When ClINiO2Sr2 (#107) is calculated with PET-OMat-S (machine-learned potential) (remark: doubtful: it relaxed to a cell whose proportions differ from the given one's by over 8%; without LO-TO splitting), the top zone-centre optical mode is 461 cm^-1.
We ran HSE06 on Co4CuPt5 (#123) (under biaxial strain of +3% in the (001) plane) and found that its net magnetic moment μ is 1.03 Bohr magnetons per atom.
When SrScS2 (Imma) (C2/m order) is calculated with PET-OMat-S (machine-learned potential), the average volume per atom is 22.3 A^3/atom.
We ran PET-OMat-S+D3(BJ) (machine-learned potential) on AgNbO4Zn (#82) (under biaxial strain of -0.75% in the (001) plane) and found that its energy difference ΔE with respect to the unstrained lattice is 0.157 meV atom⁻¹ and its mean biaxial stress (tension positive) is -0.193 GPa.
We ran LDA+U on Sr2CrTaO6 (I4/m) (remark: not the ground state) and found that its highest spin magnetic moment among all atomic sites is 2.766 Bohr magnetons.
When AgCr2O8Sc (#119) is calculated with PBEsol, the calculated Eg^dir is 0.587 eV.
We ran SevenNet-l3i5 (machine-learned potential) on CoNi5PdPt (#123) (+0.5% axial strain in the [110] direction) and found that its average volume per atom is 12.2 A^3/atom.
When ZrTiAs2Se2 (C2/m) is calculated with PBEsol, the density of states within about 0.4 eV of the Fermi energy is 0.206 states/eV per atom and the ΔE relative to the Imm2 configuration is 0.649 meV atom⁻¹.
We ran optB88-vdW on C6H4BrNO3 (P21/c) (at 3 GPa) and found that its electron effective mass m* is 1.65 mₑ.
We ran rSCAN on ordered SrZn2Ge0.5Si1.5 (#115) (under biaxial strain of -1% in the (001) plane) and found that its density of states within about 0.2 eV of the Fermi energy is 0.181 states/eV per atom.
We ran PET-MAD-S 1.6 (machine-learned potential) on F5MgSb (#71) and found that its lowest q = 0 optical phonon frequency ν_opt (minus sign if imaginary) is -205.7 cm^-1.
We ran r²SCAN on AlIrO4 (#109) (at a pressure of 10 GPa) (remark: doubtful: two programs disagree under PBEsol) and found that its reflectance at 589 nm is 25.24 %, its extinction coefficient at 589 nm is 1.208, its n at 193 nm is 2.255 and its extinction coefficient at 193 nm is 0.877.
We ran LDA on Ga4Ir3Mn (#229) (remark: not the ground state) and found that its calculated bandgap is 0.00 eV.
We ran PBEsol on AlMnSn (#129) (↑↓↑↓ spin order) and found that its highest spin magnetic moment among all atomic sites is 2.332 Bohr magnetons, its energy relative to the ferromagnetically initialized state is 143.1 meV per Mn atom and its density of states within about 0.4 eV of the Fermi energy is 0.805 states/eV per atom.
When NaAg3HfS4 (P-43m) is calculated with r²SCAN, the calculated Eg^dir is 2.178 eV.
When silica (#182) (-2.4% axial strain in the [11-20] direction) is calculated with r²SCAN (remark: doubtful: the cells may differ in a second way, such as a distortion that only some of them made, so their differences needn't come from the stated change), the orientationally averaged effective hole mass (harmonic average) is 1.977 mₑ, the energy difference ΔE with respect to the unstrained lattice is -0.125 meV atom⁻¹ and the σ_uniaxial (tensile > 0) is -0.693 GPa.
When L12 uranium trialuminide (+1.5% axial strain in the [001] direction) is calculated with r²SCAN (remark: not the ground state), the average volume per atom is 19.9 A^3/atom. In experiments on unstrained UAl3 (Pm-3m), the volume is 19.23 Å³/atom (diffraction).
When FePTa4 (#124) (under biaxial strain of +2.4% in the (001) plane) is calculated with LDA, the calculated bandgap is 0.00 eV.
We ran HSE06 on ordered Rb0.5K0.5PbP (#156) and found that its theoretical density is 5.113 g cm⁻³, its nearest-neighbor distance averaged over all atoms is 2.903 Å, its length of lattice vector a is 4.170 Å, its c is 12.96 Å and its average P-site bond length (3 nearest neighbors) is 2.735 Å.
We ran r²SCAN on MgZn4Se4Te (Imm2) (-2.4% biaxial strain in the (001) plane) and found that its electron effective mass m* is 0.14 mₑ.
We ran PET-OMat-S (machine-learned potential) on AuCuNi2Sn4 (#149) and found that its transverse sound velocity vt of the polycrystalline aggregate is 1.927 km s⁻¹ and its Debye temperature ΘD from the average sound velocity is 240.3 K.
We ran HSE06 on Ba2O6RuTi (#139) and found that its net magnetic moment μ is 0.20 Bohr magnetons per atom.
We ran PBEsol on Pd6MnNiS8 (P2/m) (+1% uniaxial strain along [100]) and found that its density of states within about 0.4 eV of the Fermi energy is 0.296 states/eV per atom, its electron spin polarization in an energy window around EF is -32.99 %, its highest spin magnetic moment among all atomic sites is 3.526 Bohr magnetons, its energy difference ΔE with respect to the unstrained lattice is 0.415 meV atom⁻¹ and its σ_uniaxial (tensile > 0) is 0.824 GPa.
When ordered Mg0.4Zn0.6S0.8Te0.2 (#160) is calculated with r²SCAN, the E_onset (α = 10 μm⁻¹) is 3.855 eV, the reflectance at 589 nm is 17.67 %, the n at 589 nm is 2.450, the extinction coefficient at 589 nm is 0.006, the n at 193 nm is 2.369 and the extinction coefficient at 193 nm is 2.007.